compound  symmetry  case  functional  remark  result  experiment
monoclinic LaSc5GaN7  Cm  -  GGA-PBEsol  -  mean bond length between the La site and its 6 nearest neighbours 2.490 Å  -
Ga2NCl  Pmn21  -  HSE06@PBE  -  theoretical bandgap 2.61 eV  -
orthorhombic AgAuO  Cmme  -  GGA-PBE  -  electron effective mass m* 0.44 mₑ  -
Rb3CrCl6  I4/mmm  -  LDA+U  -  maximum atom-resolved spin moment 3.084 μB  -
cotunnite-type stannous chloride  Pnma  -  r2SCAN+rVV10  -  hole conductivity effective mass (directional harmonic mean) 1.304 mₑ  -
C1b MnPtSb  -  -  revPBE  -  mean density of states in a window of roughly ±0.2 eV centred on EF 0.342 states/eV per atom; Fermi-surface average of vF 6.771 10⁵ m/s; spin polarisation near the Fermi level 48.98 %; maximum atom-resolved spin moment 3.979 μB  ordered moment 4.02 μB (for Mn, XMCD sum rules)
W3MoS8  Pmm2  -0.5% biaxial strain in the (010) plane  PET-OMat-S+D3(BJ) (machine-learned potential)  -  strain energy 0.714 meV atom⁻¹; mean in-plane stress σ∥ (positive = tensile) -1.346 GPa  -
rhombohedral Ni4SiGe3  R3  -  AM05  -  D(EF) 0.318 states/eV per atom  -
W2Mo  Cmme  +2.4% biaxial strain in the (001) plane  EAM (force field)  -  V/N 16.2 Å3/atom  -
MgV2O6  C2/m  +0.8% uniaxial strain along [100]  GGA-PBEsol  -  longest center-to-vertex distance in the Mg coordination polyhedron 2.184 Å; ⟨ε⊥⟩ -0.053 %  -
phosphorus  -  2D sheet, strained +1.6% along both in-plane axes  GGA-PBE  -  theoretical minimum direct band gap 1.070 eV  -
LaBiAl2O6  I-42m  -  r²SCAN  -  theoretical bandgap 2.95 eV  -
trigonal B3PAsSb  P3m1  -  MS2  -  hole conductivity effective mass (directional harmonic mean) 0.273 mₑ  -
tetragonal Ge2Si  I-4m2  (110) biaxial strain, ε = -1%  GFN1-xTB (tight binding)  doubtful: the gap is so narrow that the bands may be inverted  hole conductivity effective mass (directional harmonic mean) 0.125 mₑ  -
trigonal Ti3Mo3C2N4  P-3m1  -  GGA-PBEsol  -  E_f -0.71 eV/atom  -
orthorhombic NbMo  Cmmm  -  GGA-PBEsol  -  V/N 16.3 Å3/atom  -
In5PAs2Sb2  Cm  -  GGA-PBEsol  -  cell length a 14.58 Å; b lattice parameter 4.401 Å; c lattice constant 10.76 Å; theoretical density 5.522 g/cm³; avg. NN distance rNN 2.639 Å; conventional unit cell angle β 119.6 degrees  -
rhombohedral Sn2GeSi  R3m  -  r²SCAN  -  V/N 28.1 Å3/atom  -
rhombohedral dimolybdenum nitride  R-3m  -0.75% [0001] uniaxial strain  MACE-MPA-0 (machine-learned potential)  -  V/N 11.8 Å3/atom  unstrained Mo2N (I41/amd): volume 11.76 Å³/atom (diffraction)
trigonal GaAlNP  P3m1  under 3 GPa pressure  GGA-PBEsol  -  volumetric strain -2.568 %  -
trigonal BaLi2S2  P-3m1  -  GGA-PBE  -  hole conductivity effective mass (directional harmonic mean) 0.676 mₑ  -
rhombohedral Al2Ga3As5  R3m  -  DFT-LDA  -  E_f -0.40 eV/atom  -
cubic trimanganese silicide  Pm-3m  -  LAK  doubtful  E_f -0.04 eV/atom  Mn3Si (Fm-3m): formation enthalpy -137 kJ/mol (298 K)
monoclinic aluminum tantalate  C2/c  (001) biaxial strain, ε = +2.25%  GGA-PBEsol  -  strain energy 3.844 meV atom⁻¹; mean in-plane stress σ∥ (positive = tensile) 2.325 GPa  -